Mg2GeO4 in P-3m1, -1.6% uniaxial deformation along [11-20]
functional: rigid-ion Morse (force field)
volume: 11.3 Å³/atom
experiment: unstrained Mg2GeO4 (Fd-3m): volume 10.01 Å³/atom (diffraction)

TaMoS4 in P-3m1
functional: PBE+D3(BJ)
volume: 18.1 Å³/atom

Tl2BiSbTe4 in C2/m, +1.5% uniaxial strain along [100]
functional: PET-OMat-S (machine-learned potential)
volume: 36.0 Å³/atom

Ga3Al3As5Sb in P3m1, (10-10) plane strained biaxially by +3%
functional: PBE
volume: 25.8 Å³/atom